According to rigid-ion Morse (force field), antifluorite Li₂O (+0.8% biaxial strain in the (111) plane) has a volume of 8.3 Å³ per atom. When unstrained Li2O (Fm-3m) is measured, the volume is 8.22 Å³/atom (diffraction). At the DFT (PBEsol) level, InN₆Sc₄Y in Cm, monoclinic shows a volume of 12.0 Å³ per atom. According to MACE-MPA-0 (machine-learned potential), Cu₂IrNi in Pmm2, orthorhombic has a volume of 12.4 Å³ per atom. At the r2SCAN meta-GGA level, AsGa₄PSb₂ in I4̄, tetragonal shows a volume of 24.9 Å³ per atom. At the r2SCAN meta-GGA level, GaInO₃ in C2/m, monoclinic shows a volume of 11.6 Å³ per atom. Experiment gives GaInO3 (P63/mmc) a volume of 11.42 Å³/atom (diffraction). According to DFT (PBEsol), NiCu in P-6m2 (remark: doubtful) has a volume of 10.9 Å³ per atom. At the DFT (PBEsol) level, Br₂HMgNa in Pmmm, orthorhombic shows a volume of 20.8 Å³ per atom. At the DFT (PBE) level, AlMnNi₆ in P4/mmm, tetragonal shows a volume of 11.3 Å³ per atom. At the EAM (force field) level, Al₁₀MoW in P312, trigonal (-1% uniaxial strain along [1-100]) shows a volume of 16.9 Å³ per atom. According to r2SCAN meta-GGA, rutile O₂V has a volume of 9.6 Å³ per atom. When it is measured, the volume is 9.77 Å³/atom (diffraction). At the DFT (PBE) level, MnGa2S4 in I-4 shows a volume of 22.5 Å³ per atom. When MnGa2S4 (C2/c) is measured, the volume is 20.77 Å³/atom (diffraction). At the PBE+U level, Co₃F₁₂Rb₄Zn in Cmmm, orthorhombic shows a volume of 14.6 Å³ per atom. At the DFT (PBE) level, Ge₂Ru₆Si in P6̄, hexagonal shows a volume of 14.3 Å³ per atom. According to DFT-LDA, NaCl-type SSn has a volume of 22.9 Å³ per atom. Experiment gives it a volume of 24.39 Å³/atom (diffraction). At the DFT (PBE) level, NiPd₃Sb₁₂ in R3̄, rhombohedral shows a volume of 26.6 Å³ per atom. At the PET-OMAD-S (machine-learned potential) level, Al₅As₂NP₂ in R3m, rhombohedral shows a volume of 19.2 Å³ per atom. According to MACE-MPA-0 (machine-learned potential), SeTeZn₂ in Amm2, orthorhombic has a volume of 23.3 Å³ per atom. According to DFT (PBE), C₃Hf₂NTi₂ in R3m, rhombohedral (+0.8% uniaxial strain along [1-100]) has a volume of 11.3 Å³ per atom. At the DFT (PBE) level, Ba2Hf2Se3Te3 in P-6m2 (remark: doubtful) shows a volume of 32.3 Å³ per atom. According to optB88-vdW, CdMgTe₂ in P3m1, trigonal (at 8 GPa) has a volume of 30.3 Å³ per atom. According to rev-vdW-DF2, BaPbO2 in Pma2 (+3% uniaxial strain along [100]) has a volume of 20.3 Å³ per atom. At the PET-OMAD-S (machine-learned potential) level, S₂Si in Pa3̄, cubic shows a volume of 15.4 Å³ per atom. When S2Si (I-42d) is measured, the volume is 21.34 Å³/atom (diffraction). At the DFT (PBE) level, BaHf₂O₆Sr in Pmm2, orthorhombic shows a volume of 14.6 Å³ per atom. According to MACE-MPA-0 (machine-learned potential), AlGaO₃ in Cm, monoclinic (+1.5% biaxial strain in the (001) plane) has a volume of 10.5 Å³ per atom.